Computed values

[CHGNet 0.3.0 (machine-learned potential)] Ca4FePtO8 [#65]: cell volume per atom = 12.9 Å^3/atom
[EAM (force field)] Au5Cu4 [#139]: cell volume per atom = 14.8 Å^3/atom
[DFT (r2SCAN)] Cr2C [Fddd]: cell volume per atom = 8.8 Å^3/atom
[MACE-MPA-0 (machine-learned potential)] ScCo2Al [Pm-3m]: cell volume per atom = 13.4 Å^3/atom
[DFT (r2SCAN)] Ti4Ni2P3 [#38]: cell volume per atom = 13.1 Å^3/atom
[DFT (r2SCAN)] Mg5Zr2Ta2 [#71]: cell volume per atom = 21.3 Å^3/atom
[hybrid DFT (HSE06)] ZrTeSe [Cm]: cell volume per atom = 24.3 Å^3/atom
[DFT (r2SCAN)] Mo3CAs [#63]: cell volume per atom = 13.6 Å^3/atom
[MACE-MPA-0 (machine-learned potential)] Sr12Si3GeO4 [Pm]: cell volume per atom = 25.7 Å^3/atom
[r²SCAN+rVV10+SOC] PbAt2 [#166]: cell volume per atom = 44.5 Å^3/atom
[DFT-PBEsol] MgY6Ru5 [#71]: cell volume per atom = 19.7 Å^3/atom
[DFT-PBEsol] InAuCuBi [P3m1]: cell volume per atom = 21.4 Å^3/atom
[PET-OMat-S (machine-learned potential)] W4Mo4Cr [#69]: cell volume per atom = 15.6 Å^3/atom
[MS1] Zn8N4HF3 [#21]: cell volume per atom = 11.1 Å^3/atom
[MACE-MPA-0 (machine-learned potential)] Co2AgSb4 [#12]: cell volume per atom = 20.6 Å^3/atom
[PET-OMat-S (machine-learned potential)] Nb4Ru4CN3 [#107]: cell volume per atom = 12.3 Å^3/atom
[EAM (force field)] TiCoAl [#63] (remark: doubtful: it relaxed to a cell whose proportions differ from the given one's by over 8%): cell volume per atom = 15.1 Å^3/atom
[DFT (r2SCAN)] VSnO4 [#109]: cell volume per atom = 11.0 Å^3/atom
[DFT (r2SCAN)] Pd3Au5 [#65]: cell volume per atom = 16.5 Å^3/atom
[DFT-PBEsol] Mg4RuRhIrAu [#10]: cell volume per atom = 15.1 Å^3/atom
[DFT (r2SCAN)] MgY2Se3 [#139]: cell volume per atom = 23.0 Å^3/atom
[r²SCAN+rVV10] MgCdPt4Ga2 [Cmmm]: cell volume per atom = 15.3 Å^3/atom
[HISS] Au4Sn [#87]: cell volume per atom = 18.4 Å^3/atom
[DFT (r2SCAN)] Li3NdBi2 [#164]: cell volume per atom = 24.2 Å^3/atom [measured: volume = 23.26 Å³/atom (200 K, diffraction)]
[DFT-PBEsol] Sr3Pd6Sn3AsP2 [#42]: cell volume per atom = 20.5 Å^3/atom
[MACE-MPA-0+D3(BJ) (machine-learned potential)] In5GaSe3S3 [#8]: cell volume per atom = 27.9 Å^3/atom
[hybrid DFT (HSE06)] Au3Cu2 [Fmmm]: cell volume per atom = 15.4 Å^3/atom
[DFT-PBEsol] CrRu2 [#194]: cell volume per atom = 12.8 Å^3/atom
[HSEsol] ZrTa7C4 [P3m1]: cell volume per atom = 13.8 Å^3/atom
[DFT-PBEsol] K2Li2PbO4 [#12]: cell volume per atom = 13.5 Å^3/atom
[PET-OMat-S (machine-learned potential)] Cd2HgSSeTe [C2]: cell volume per atom = 30.9 Å^3/atom
[DFT (r2SCAN)] Bi2AsS2 [#12]: cell volume per atom = 26.6 Å^3/atom